Calculated properties

When Nb6Si4H (Pm, No. 6) is calculated with DFT-r2SCAN, the calculated band-gap energy is 0.00 eV.
We ran OFR2 on VFe (Fd-3m, No. 227) and found that its site magnetic moment (max.) is 1.84 Bohr magnetons, its saturation magnetisation μ_0M_s is 0.50 T, its unsigned degree of spin polarisation at E_F is 27 % and its energy of the lowest non-ferromagnetic order relative to the ferromagnetic state is 52 meV per magnetic atom. Measurements on VFe (Pm-3m) find an ordered moment of 0.91 μB (for Fe, ordered alloy, average Fe moment). Measurements on VFe (Pm-3m) find a net moment of 0.41 μB/atom (roughly).
When LaBiSbO6 (P21/c, No. 14) is calculated with r2SCAN+rVV10, the signed distance to the hull of all other phases (positive above) is 12 meV atom⁻¹ and the cohesive energy (E_coh) is 5.11 eV/atom.
We ran linear response in r2SCAN on ThZr5Ni2 (Amm2, No. 38) and found that its electron-phonon mass enhancement parameter λ at the r2SCAN level is 1.16.
We ran HSE06 with spin-orbit coupling on LiBiS2 (P-3m1, No. 164) and found that its calculated band-gap energy is 1.37 eV.
When LiZn2FeS4(210) surface (Pmc21, No. 26) is calculated with DFT-r2SCAN, the E_surf is 0.51 J m-2.
We ran r2SCAN+U on Sr3LaMo3O12 (P-1, No. 2) and found that its cell volume per atom is 13.0 Å³ per atom.
When Cu3CdSbS5 (C2221, No. 20) is calculated with r2SCAN+rVV10, the net magnetic moment μ is 0.00 μ_B/atom.